Computed values

Calculations on VTiCN (R3m) (at 5 GPa) with SevenNet-l3i5 (machine-learned potential) yield a lowest ω$_{opt}$(Γ) (< 0 if imaginary) of 139.5 cm⁻¹.
With rVV10, we obtain for SnIn$_2$Se$_4$ (R$\bar{3}$m) an elastic stiffness constant C$_{33}$ of 45.47 GPa, an elastic stiffness constant C$_{44}$ of 10.06 GPa and a ν (Hill average) of 0.341.
With r2SCAN meta-GGA, we obtain for Cs$_2$CaI$_4$ (I4/mmm) ((001) plane strained biaxially by +0.8%) (remark: without LO-TO splitting) a highest Γ-point phonon frequency of 177 cm⁻¹.
With PBE0, we obtain for Ga3AlPAs3 (P3m1) (+2% biaxial strain in the (0001) plane) a calculated direct band gap of 2.006 eV.
With PET-OMat-S (machine-learned potential), we obtain for GaAl$_3$N$_4$ (P3m1) (pressurized to 20 GPa) an average lattice thermal conductivity at 300 K of 184.4 W m-1 K-1, a κ$_L$ (⊥ c, 300 K) of 228.2 W m-1 K-1, a c-axis lattice thermal conductivity at 300 K of 96.84 W m-1 K-1 and an orientation-averaged phonon thermal conductivity at 300 K for isotopically pure material of 194.0 W m-1 K-1.
With r2SCAN meta-GGA, we obtain for Ta$_2$NbC$_3$ (P4/nmm) an electrical resistivity at 300 K of 23.8 micro-ohm cm.
With optB88-vdW, we obtain for Sc$_2$Cu$_2$S$_2$TeSe (Cm) (remark: doubtful: it includes the strain energy of another functional's geometry) a ΔE$_f$ of -1.21 eV per atom.
Calculations on TaAs (I41md) (+1.5% shear strain between [001] and [110]) with vdW-DF2 yield a lowest ω$_{opt}$(Γ) (< 0 if imaginary) of 107.0 cm⁻¹.
With DFT (PBEsol), we obtain for MgHgTe$_2$ (R3m) a calculated VBM–CBM gap of 0.24 eV.
With mBEEF, we obtain for BaSrPdZn (R3m) (keeping the BaSrPdAl lattice) a mean density of states in a window of roughly ±0.2 eV centred on E$_F$ of 0.668 states/eV per atom.
With HSE06 hybrid DFT, we obtain for HgZn$_3$STe$_3$ (Amm2) a calculated direct band gap of 0.966 eV and a hole effective mass m$_h$* harmonically averaged over directions of 0.212 m0.
Calculations on InAl$_2$N$_3$ (Imm2) (+1% biaxial strain in (010), no Poisson relaxation) with PET-MAD-S 1.6 (machine-learned potential) yield an energy relative to the unstrained structure of 3.381 meV per atom and a direction-averaged in-plane stress σ$_{ip}$ (positive for tension) of 4.393 GPa.
With rVV10, we obtain for ZrTiO$_4$Br$_4$ (C2) a cell volume per atom of 22.4 Å3/atom.
With MS1, we obtain for AgTlSiSe$_4$ (I$\bar{4}$) a calculated VBM–CBM gap of 0.91 eV.
Calculations on CsRbAg$_2$Se$_2$ (P4mm) with r2SCAN meta-GGA yield a theoretical density of 5.502 g/cm3, a nearest-neighbor distance averaged over all atoms of 3.040 Å, a lattice parameter a of 4.680 Å, a cell parameter along the c axis of 8.158 Å and an average Ag-site bond length (4 nearest neighbors) of 2.810 Å.
With HSE06 hybrid DFT, we obtain for SrS$_2$ (C2/c) (keeping the CaS$_2$ lattice) a calculated VBM–CBM gap of 2.48 eV. In the lab, SrS2 (C2/c) shows a band gap of 2.47 eV (nanostructure, diffuse reflectance).
Calculations on Au$_4$MnCu (P2/m) with r2SCAN+rVV10 yield a mean density of states in a window of roughly ±0.4 eV centred on E$_F$ of 0.320 states/eV per atom, a spin polarisation in the vicinity of the Fermi level of -15.39 % and a largest single-site spin moment (m$_{max}$) of 4.275 Bohr magnetons.
Calculations on SO$_2$ (P1) (pressurized to 0.5 GPa) with rVV10 yield a lowest ω$_{opt}$(Γ) (< 0 if imaginary) of 58.89 cm⁻¹.
Calculations on Sr$_2$Fe$_2$OSe$_2$F$_2$ (I4/mmm) with DFT-LDA yield a net spin moment of 0.89 μ_B/atom.
Calculations on monoclinic H$_2$CdO$_2$ (+3% biaxial strain in (001), no Poisson relaxation) with GLLB-SC yield a calculated direct band gap of 3.984 eV.
Calculations on CsAg$_2$I$_3$ (Immm) with MS1 yield a hole effective mass m$_h$* harmonically averaged over directions of 0.685 m0.
Calculations on MoIr$_4$Al$_5$ (P4/mmm) with MACE-MPA-0 (machine-learned potential) yield a Voigt–Reuss–Hill shear modulus of 91.99 GPa, a Young's modulus (Voigt–Reuss–Hill average) of 243.6 GPa, an elastic stiffness constant C$_{11}$ of 329.4 GPa, an elastic stiffness constant C$_{12}$ of 199.6 GPa, an elastic stiffness constant C$_{13}$ of 183.6 GPa and an elastic stiffness constant C$_{33}$ of 291.9 GPa.
With MACE-MPA-0 (machine-learned potential), we obtain for cubic perovskite SrNbO$_3$ a max. Γ phonon freq. (computed cell) of 704.6 cm⁻¹.
With HSE06 hybrid DFT, we obtain for LiCuGa$_2$Se$_2$S$_2$ (C2) (+2.4% biaxial strain in (010), no Poisson relaxation) (remark: without LO-TO splitting) a highest Γ-point phonon frequency of 331 cm⁻¹.
With DFT (PBEsol), we obtain for AlB$_6$N$_4$P$_3$ (R3m) ((0001) plane strained biaxially by +3%) (remark: without LO-TO splitting) a highest Γ-point phonon frequency of 1133 cm⁻¹.
With AM05, we obtain for Si$_3$O$_4$ (Pbam) a mean density of states in a window of roughly ±0.4 eV centred on E$_F$ of 0.089 states/eV per atom.
With TPSS, we obtain for Cs2CdH4 (I4/mmm) a ΔE$_f$ of -0.09 eV per atom.
With MS-PBEl, we obtain for BaIn$_2$ (Fd$\bar{3}$m) a calculated VBM–CBM gap of 0.00 eV.
With HSE06 hybrid DFT, we obtain for Cu$_2$CdSiSTe$_2$Se (Cm) ([100], [010] shear strain component = +2.4%) a calculated VBM–CBM gap of 1.26 eV.
With SevenNet-0 (machine-learned potential), we obtain for YSc$_2$GaN$_4$ (Pm) a cell volume per atom of 14.1 Å3/atom.
Calculations on gamma-TiCu (P4/nmm) ([100], [001] shear strain component = +3%) with DFT (PBEsol) yield a lowest ω$_{opt}$(Γ) (< 0 if imaginary) of 176.3 cm⁻¹.
Calculations on NbWMoC$_3$ (Amm2) with r2SCAN meta-GGA yield a mean density of states in a window of roughly ±0.2 eV centred on E$_F$ of 0.479 states/eV per atom, a direction-averaged Drude plasma frequency of 4.163 eV and a direction-averaged resistivity scaling figure of merit (ρ$_{0λ}$) of 11.93 10⁻¹⁶ Ω m².